Computed values

fcc platinum, biaxial ε∥ = -0.5%, (110) plane / WC / volume 15.1 Å³/atom [measured: unstrained Pt (Fm-3m): volume 15.09 Å³/atom (diffraction)]
MgLaRhGe2 (I-4m2, #119) / PBEsol / enthalpy of formation -0.74 eV atom⁻¹